Computed values

formula  symmetry  functional  V/N [Å³/atom]  measured
ScMn4Al8  I4/mmm  r²SCAN  15.0  volume = 14.99 Å³/atom (diffraction)